{"formula": "interface of K0.5Ag0.5SbO3 with KTaO3, strained to K0.5Ag0.5SbO3 (001)", "xc": "a dielectric-dependent hybrid + spin-orbit coupling", "hole barrier from the first layer into the second [eV]": 0.636, "calculated first layer's gap [eV]": 1.13, "calculated second layer's gap [eV]": 3.83}
{"formula": "orthorhombic Ag2SeO4(001)/hexagonal MoTe2(0001) heterojunction", "xc": "r2SCAN+rVV10 with HSE06 band edges", "valence offset (film less substrate) [eV]": -0.856, "conduction offset (film less substrate) [eV]": -0.0303}
{"formula": "tetragonal AlInP2(100) [zincblende (110)]/monoclinic Ag2SiS3(001) interface", "xc": "r2SCAN+rVV10", "work of separation [J/m²]": 0.599, "shortest distance across [Å]": 2.37, "interface dipole [eV]": 0.227}
{"formula": "tetragonal AgIn5Se8(001)/tetragonal AgGaS2(101) heterojunction", "xc": "r2SCAN+rVV10 with HSE06 band edges", "valence offset (film less substrate) [eV]": -0.258, "conduction offset (film less substrate) [eV]": -1.35}
{"formula": "film of Zn(0001) on rock salt-type LiCl(110)", "xc": "r2SCAN+rVV10", "remark": "this method failed a lab check: a work of adhesion's change between two substrates", "work of separation [J/m²]": 0.310, "work of adhesion (at most twice the metal's surface energy) [J/m²]": 0.312, "contact angle [degrees]": 117}
{"formula": "Al0.125Ga0.875N/Al0.875Ga0.125N on Al0.1875Ga0.8125N(0001)", "xc": "HSE06 + spin-orbit coupling", "electron barrier from the first layer into the second [eV]": 0.973, "calculated first layer's gap [eV]": 3.50, "calculated second layer's gap [eV]": 4.90}
{"formula": "tetragonal Sn(100)/tetragonal AlInP2(100) [zincblende (110)] interface", "xc": "r2SCAN+rVV10", "remark": "this method failed a lab check: work of separation", "work of separation [J/m²]": 0.807}
{"formula": "cubic ScNiSb(110)/cubic C(110) interface", "xc": "r2SCAN+rVV10", "shortest distance across [Å]": 2.10}
{"formula": "HfNCl on CdI2", "xc": "r2SCAN+rVV10 with HSE06 band edges", "electron barrier from the lower sheet into the upper [eV]": -0.570}
{"formula": "fcc Pt(111)/hexagonal CdSe(10-10) interface", "xc": "r2SCAN+rVV10 with HSE06 band edges", "remark": "this method failed a lab check: a barrier's change between two metals on one substrate", "electron barrier [eV]": 0.295, "hole barrier [eV]": 1.16, "measured": "Pt on CdSe: Schottky barrier for electrons = 0.37 eV (298 K, vacuum-cleaved surface, photoresponse)"}
{"formula": "bilayer V2Te3", "xc": "r2SCAN+rVV10", "normal stiffness [GPa/nm]": 48.2, "shear stiffness [GPa/nm]": 13.1, "gap between the layers' outermost nuclei [Å]": 2.76}
{"formula": "Si0.09375Ge0.8125Sn0.09375/Si0.59375Ge0.28125Sn0.125 on Si0.875Sn0.125(001)", "xc": "HSE06 + spin-orbit coupling", "electron barrier from the first layer into the second [eV]": -0.196, "hole barrier from the first layer into the second [eV]": 0.441, "calculated first layer's gap [eV]": 0.533, "calculated second layer's gap [eV]": 0.778}
{"formula": "interface of CdS0.8125Se0.1875 with Cd0.625Mg0.375Se, strained to InP (110)", "xc": "HSE06 + spin-orbit coupling", "electron barrier from the first layer into the second [eV]": 0.388, "hole barrier from the first layer into the second [eV]": -0.252, "calculated first layer's gap [eV]": 1.91, "calculated second layer's gap [eV]": 2.05}
{"formula": "Mo3Ni on top of a-Al2O3", "xc": "r²SCAN", "remark": "a learned potential made the glass; this method failed a lab check: effective work function on HfO₂", "effective work function [eV]": 4.19}
{"formula": "BaCu2O2", "sg": "I41/amd, #141", "xc": "r²SCAN", "volume [Å³/atom]": 16, "measured": "volume = 16.48 Å³/atom (diffraction)"}
{"formula": "I4/mcm AgAuF4(110) on F-43m GaAs(110)", "xc": "r2SCAN+rVV10 with HSE06 band edges", "valence offset (film less substrate) [eV]": -1.77, "conduction offset (film less substrate) [eV]": -0.775}
{"formula": "cubic CrN(100)/tetragonal CdGeAs2(100) heterojunction", "xc": "r2SCAN+rVV10 with HSE06 band edges", "valence offset (film less substrate) [eV]": -0.805, "conduction offset (film less substrate) [eV]": 0.359}
{"formula": "orthorhombic Sr3As4(110)/loellingite FeAs2(101) interface", "xc": "r2SCAN+rVV10", "work of separation [J/m²]": 1.20, "shortest distance across [Å]": 2.39, "interface dipole [eV]": -2.19}
{"formula": "Ta(110) on Sr2TiO4(001) (K2NiF4 structure)", "xc": "r2SCAN+rVV10", "remark": "this method failed a lab check: a work of adhesion's change between two substrates", "work of separation [J/m²]": 1.55, "work of adhesion (at most twice the metal's surface energy) [J/m²]": 1.55, "contact angle [degrees]": 117}
{"formula": "fcc Co(100)/orthorhombic NbB(010) interface, coincidence cell 4", "xc": "r2SCAN+rVV10", "work of separation [J/m²]": 4.43, "shortest distance across [Å]": 2.40}
{"formula": "cubic Ir(100)/orthorhombic PdS2(001) interface", "xc": "r2SCAN+rVV10", "remark": "this method failed a lab check: work of separation", "work of separation [J/m²]": 2.25}
{"formula": "Ba3Nb on top of a-HfSiO4", "xc": "r²SCAN", "remark": "a learned potential made the glass; this method failed a lab check: effective work function on HfO₂", "effective work function [eV]": 3.66}
{"formula": "Pm-3m RuAl(100) on I4/mmm CaO2(001)", "xc": "r2SCAN+rVV10", "shortest distance across [Å]": 1.72, "interface dipole [eV]": -1.97}
{"formula": "interface of AlAs0.625Sb0.375 with In0.1875Al0.8125As0.625Sb0.375, strained to InP (001)", "xc": "HSE06 + spin-orbit coupling", "electron barrier from the first layer into the second [eV]": 0.162, "hole barrier from the first layer into the second [eV]": -0.0982, "calculated first layer's gap [eV]": 1.52, "calculated second layer's gap [eV]": 1.59}
{"formula": "Pb2O3", "sg": "P21/c", "case": "(20-1) surface", "xc": "r²SCAN", "surface energy [J/m2]": 0.5}
{"formula": "cubic ZrC(100)/cubic HfC(100) interface", "xc": "r2SCAN+rVV10", "work of separation [J/m²]": 4.12, "shortest distance across [Å]": 2.33, "contact potential [eV]": -0.170}
{"formula": "Im-3m Ta(100) on P4/ncc Sr3SiO5(101)", "xc": "r2SCAN+rVV10 with HSE06 band edges", "remark": "this method failed a lab check: a barrier's change between two metals on one substrate", "electron barrier [eV]": 1.32, "hole barrier [eV]": 4.29}
{"formula": "film of Gd3Si5 on Ge(100)", "xc": "r2SCAN with HSE06 band edges", "remark": "4f levels left out", "electron barrier [eV]": 0.195, "hole barrier [eV]": 0.458}
{"formula": "interface of β-Al0.75Ga1.25O3 with β-Al1.5In0.5O3, strained to β-Ga2O3 (−201)", "xc": "a dielectric-dependent hybrid + spin-orbit coupling", "remark": "this method failed a lab check: barrier for holes", "hole barrier from the first layer into the second [eV]": -0.0410}
{"formula": "cubic RbMnF3(111)/orthorhombic SrCO3(001) heterojunction", "xc": "r2SCAN+rVV10 with HSE06 band edges", "valence offset (film less substrate) [eV]": 0.314, "conduction offset (film less substrate) [eV]": -0.603}
{"formula": "cubic RuAl(110)/cubic ZrOS(110) interface", "xc": "r2SCAN+rVV10 with HSE06 band edges", "remark": "this method failed a lab check: a barrier's change between two metals on one substrate", "electron barrier [eV]": 0.928, "hole barrier [eV]": 2.55}
{"formula": "Fm-3m Cu(110) on Pn-3m Cu2O(110)", "xc": "r2SCAN+rVV10", "shortest distance across [Å]": 2.04, "interface dipole [eV]": 0.560}